DFT results

NbPt$_{6}$Y (P4/mmm, no. 123) by r2SCAN => cell volume per atom 16.4 Å3/atom
Tm (R-3m) by rev-vdW-DF2 => cell volume per atom 28.9 Å3/atom [experiment: Tm (P63/mmc): volume 30.27 Å³/atom (diffraction)]